DFT results

compound & space group & functional & mean atomic volume [Å^3/atom] & measured \\
\hline
K$_{5}$Te & Pmmn & r2SCAN meta-GGA & 63.2 & - \\
ordered SrLaCd$_{0.5}$Zn$_{0.5}$Tl & P-4m2 & r2SCAN meta-GGA & 31.0 & - \\
Th$_{3}$La$_{2}$BSb$_{3}$ & P6$_{3}$/mcm & r2SCAN meta-GGA & 28.4 & - \\
V2ReMn & P4/mmm & r2SCAN meta-GGA & 13.5 & - \\
W$_{3}$Gd$_{3}$LiSiO$_{16}$ & P-4 & r2SCAN meta-GGA & 12.4 & - \\
SnPb$_{3}$Ge$_{4}$Te$_{8}$ & R3m & r²SCAN+rVV10 & 30.2 & - \\
NbTiCd$_{2}$O$_{6}$ & R-3 & r2SCAN meta-GGA & 14.8 & - \\
ordered Zn$_{6}$Ga$_{0.5}$Al$_{1.5}$Sb$_{4}$Te$_{5}$ & P2$_{1}$2$_{1}$2 & r²SCAN+rVV10 & 29.1 & - \\
TaCOF$_{7}$ & Cm & rev-vdW-DF2 & 14.9 & - \\
Ga$_{5}$SbTe$_{2}$ & I-42m & r²SCAN+rVV10 & 28.1 & - \\
Ni$_{15}$Sm$_{6}$Sb$_{10}$ & P6$_{3}$/m & r²SCAN+rVV10 & 18.1 & - \\
GeSe (germanium selenide) & P6$_{3}$mc & HSE06 hybrid DFT & 35.2 & GeSe (Pnma): volume 22.91 Å³/atom (diffraction) \\
BiAsO3 & P21/c & r²SCAN+D4 & 15.1 & - \\
V$_{2}$Ti$_{3}$Ga$_{2}$O$_{12}$ & C2/m & r²SCAN+U & 12.9 & - \\
MgGe$_{4}$Se$_{5}$ & R-3m & r²SCAN+rVV10 & 21.8 & - \\
MoBa$_{2}$O$_{5}$ & Pna2$_{1}$ & r2SCAN meta-GGA & 15.5 & - \\
Hf$_{2}$CO & R-3m & r2SCAN meta-GGA & 12.2 & - \\
RbGaP2 & P21 & r2SCAN meta-GGA & 26.3 & - \\
Sc6VB8N3 & P-3m1 & r2SCAN meta-GGA & 10.0 & - \\
Al2VS4 & R-3m & r²SCAN+rVV10 & 19.9 & - \\
BeZnSi$_{2}$N$_{4}$ & Pc & HSE06 hybrid DFT & 9.3 & - \\
CaSiTeO6 & P312 & HSE06 hybrid DFT & 11.8 & - \\
Os$_{5}$NiW$_{4}$ & Amm2 & r2SCAN meta-GGA & 14.5 & - \\
Ga$_{2}$TlRbTe$_{3}$ & C2/m & r²SCAN+rVV10 & 35.2 & - \\